BeMnSe2 (#122)
functional: r2SCAN+rVV10
net magnetic moment μ: 0.00 μ_B/atom

RbScTiO4 (#82)
functional: DFT-HSE06
theoretical band gap: 5.80 eV

URu2Sn (Fm-3m)
functional: DFT-PBE
maximum local moment m_max: 1.75 Bohr magnetons
μ_0M_s: 0.32 T
absolute DOS spin polarization at E_F: 86 %
magnetic energy difference ΔE = E_other − E_FM (lowest-energy other order): 118.9 meV per magnetic atom

Co3(BO3)2 (#58)
functional: r2SCAN+U
density: 4.66 g/cm^3
E_hull (compound itself excluded from the hull): 10 meV/atom

Y2FeIr3 (P63/mmc)
functional: DFT-r2SCAN
net magnetic moment μ: 0.00 μ_B/atom

Li4SrP2 (#166)
functional: r2SCAN+rVV10
density: 2.38 g/cm^3
E_hull (compound itself excluded from the hull): -13 meV/atom
E_coh: 3.18 eV/atom

RaBaTi2Se6 (#26), NM calculation
functional: HSEsol
theoretical band gap: 0.42 eV

Nd2ZnO4 (Pmm2)
functional: DFT-r2SCAN
density: 6.95 g/cm^3
E_hull (compound itself excluded from the hull): 139 meV/atom

Pb3GeO5 (#4)
functional: DFT-PBE
volume: 18.2 A^3/atom
expt.: volume = 16.69 Å³/atom (diffraction)

Gd2S3-type Sc2O3
functional: DFT-PBE
volume: 10.6 A^3/atom
expt.: Sc2O3 (Ia-3): volume = 11.96 Å³/atom (diffraction)

inverse spinel NiMn2O4 (#74)
functional: r2SCAN+U
maximum local moment m_max: 3.90 Bohr magnetons
μ_0M_s: 0.94 T
magnetic energy difference ΔE = E_other − E_FM (lowest-energy other order): -51 meV per magnetic atom
expt.: NiMn2O4 (phase not stated): saturation moment per atom = 0.25 μB (4.2 K, cation distribution parameter y = 0.93)

Fe7Ir8 (#164)
functional: DFT-r2SCAN
remark: the magnetic order is undecided
maximum local moment m_max: 3.37 Bohr magnetons
μ_0M_s: 0.16 T
absolute DOS spin polarization at E_F: 4 %
magnetic energy difference ΔE = E_other − E_FM (lowest-energy other order): -60 meV per magnetic atom

PbMnF6 (R-3m)
functional: DFT-r2SCAN
density: 6.15 g/cm^3
E_hull (compound itself excluded from the hull): -121 meV/atom
E_coh: 4.11 eV/atom

GdW2N4 (#7)
functional: DFT-r2SCAN
maximum local moment m_max: 6.83 Bohr magnetons
μ_0M_s: 0.00 T
absolute DOS spin polarization at E_F: 0.0 %
magnetic energy difference ΔE = E_other − E_FM (lowest-energy other order): -1 meV per magnetic atom

MnCl2 (#136)
functional: a study of an altermagnet's splitting in HSE06 (with r2SCAN+U's k-mesh correction)
average altermagnetic spin splitting (HSE06): 0.123 eV

Hf3Ta2Pt3 (#193)
functional: DFT-PBE
volume: 18.8 A^3/atom

Na7Ni12Te6O36 (#3)
functional: r2SCAN+U
remark: the magnetic order is undecided
maximum local moment m_max: 1.69 Bohr magnetons
μ_0M_s: 0.19 T
absolute DOS spin polarization at E_F: 100 %
magnetic energy difference ΔE = E_other − E_FM (lowest-energy other order): 0.0 meV per magnetic atom

AlP3O9 (#14)
functional: r2SCAN+rVV10
lowest optical phonon frequency ω_opt(Γ): 52 cm-1
highest zone-centre vibrational frequency including the LO shift: 1369 cm-1

BiCuCr2O6 (#1)
functional: the learned potential PET-OMATPES
relative energy ΔE of the lowest-energy competitor found (crystal = 0, energies and relaxed geometries from the same ML force field): -39 meV/atom

RbNiO2 (#59)
functional: r2SCAN+rVV10
bulk modulus: 73 GPa

NiPdF4 (P-421m)
functional: r2SCAN+U
formation enthalpy: -1.85 eV/atom

NaYW2O8 (#82)
functional: DFT-r2SCAN
net magnetic moment μ: 0.00 μ_B/atom

Sr2Pd8Al9 (#166)
functional: DFT-PBE
formation enthalpy: -0.68 eV/atom

Gd2IrAu3Ga4 (#115)
functional: DFT-r2SCAN
maximum local moment m_max: 7.13 Bohr magnetons
μ_0M_s: 0.00 T
absolute DOS spin polarization at E_F: 0.0 %
magnetic energy difference ΔE = E_other − E_FM (lowest-energy other order): -6 meV per magnetic atom

K2NaAs (#216)
functional: DFT-r2SCAN
formation enthalpy: -0.46 eV/atom

RbTlAu2I4 (#97)
functional: DFT-HSE06
theoretical band gap: 3.57 eV

Ca3Co3Fe2O12 (#142)
functional: r2SCAN+U
theoretical smallest valence-to-conduction band separation at the same k-point: 0.88 eV

Zn2FeTaO6 (#146)
functional: DFT-r2SCAN
net magnetic moment μ: 0.00 μ_B/atom

LaMnTeO6 (#15)
functional: DFT-r2SCAN
maximum local moment m_max: 3.27 Bohr magnetons
μ_0M_s: 0.00 T

K2B11C (#107)
functional: DFT-r2SCAN
B p partial density of states at the Fermi level: 0.116 per eV per atom of any kind

Al2PbAs2Se (#160)
functional: DFT-r2SCAN
theoretical band gap: 0.82 eV

PrPdSb2 (#129)
functional: r2SCAN+rVV10
formation enthalpy: -0.95 eV/atom